Computed values

titanium trisulfide (P2₁/m), silver interstitial | the study of a defect (r²SCAN+rVV10, against HSE06's band edges) | ΔHf of the defect at EF = E_VBM + Eg/2 in its most favorable growth limit 1.18 eV | interstitial E_f at EF = Eg/2 (elemental chemical potential) 1.07 eV
CaZn11 (I41/amd), (001) surface | r2SCAN | surface energy σ 1.13 J/m2
YHfN₂ (R3̄m), carbon interstitial | r2SCAN (remark: with one N atom pushed out of its site) | binding energy Eb of one inserted C atom -3.74 eV | excess volume of the cell with one added C atom over the pristine cell 12.1 Å3
MnPt₇N₁₆ (R3̄) | r2SCAN | net spin moment 0.00 μB/atom
PaSc3Ru3 (I4mm) | r2SCAN | volume 18.9 Å^3/atom
ordered Hf₀.₈₇₅Zr₀.₁₂₅O₂ (I4̄m2), neutral oxygen vacancy defect, O-rich | r2SCAN | defect formation enthalpy ΔHf 6.36 eV
ordered Hf₂.₅Zr₀.₅N₂ (C2/m), (4 0 1)-oriented surface | r²SCAN+rVV10 | work function φ 3.64 eV
GdNiGe₃ (Cmmm) | r2SCAN | volume 18.1 Å^3/atom
Lu₃BiO₆ (R3̄) | r2SCAN | bulk modulus K 150 GPa
tellurobismuthite (bismuth telluride) | r²SCAN+rVV10 | mass per unit volume 7.55 g/cc | cohesive energy (E_coh) 2.77 eV per atom; vs experimental value: density = 7.815 g/cm³ (tellurobismuthite), cohesive energy = 2.34 eV per atom (heats of formation)
LaNi₂In (Pmma) | r2SCAN | net spin moment 0.00 μB/atom
Li₂GaBO₄ (I4̄) | r2SCAN | bulk modulus K 126 GPa
Ba₄Nb₂O₉ (P321) | r2SCAN | bulk modulus K 80 GPa
K₃Tl₃Bi₂ (Cmcm), (0 1 0)-oriented surface | RPBE (remark: relaxed again to a c axis 7% longer than its try's) | RPBE adsorption energy of OH -0.41 eV
In₂O₂(TeO₃) (P2₁/c), (2 1 1̄)-oriented surface | r2SCAN | surface energy σ 0.73 J/m2
Zn₂InGaO₅ (R3m) | HSE06 | calculated VBM–CBM gap 3.03 eV; vs experimental value: Zn2InGaO5 (P63/mmc): band gap = 3.23 eV (powder, optical gap)
TiW₇ (P4/mmm) | r²SCAN+rVV10 | volume 15.7 Å^3/atom
ordered ZnSn₀.₅Ge₀.₅N₂ (Pmn2₁) | r2SCAN (remark: no self-trapped carrier was found) | stabilisation energy of the self-trapped hole relative to the delocalised hole 0.00 eV
Ba₃Al₂Si₂ (Immm) | r²SCAN+rVV10 | mass per unit volume 3.97 g/cc | E_compound − E_competing phases -14 meV per atom | cohesive energy (E_coh) 3.87 eV per atom | D(EF) 0.40 per eV per atom
Ti₂WO₆ (P2₁/c) | r2SCAN | modulus of rigidity 115 GPa | Young's modulus of elasticity 296 GPa
ThSc3Sb4 (Cmmm), (010) surface | r²SCAN+rVV10 | surface energy σ 0.77 J/m2
B27 hafnium monoboride, single germanium impurity atom | r2SCAN | E_sol(Ge) -0.57 eV | germanium solution energy E_sol at saturation 1.58 eV | ΔV_rel(Ge) 10.1 Å3
Y₄AsTe₃ (Cmmm) | r2SCAN | γ (most stable face and termination) 0.32 J/m2 | Φ (lowest-energy face, lowest-energy termination) 2.91 eV
cherepanovite (rhodium monoarsenide) | r²SCAN+rVV10 | ΔHf -0.54 eV per atom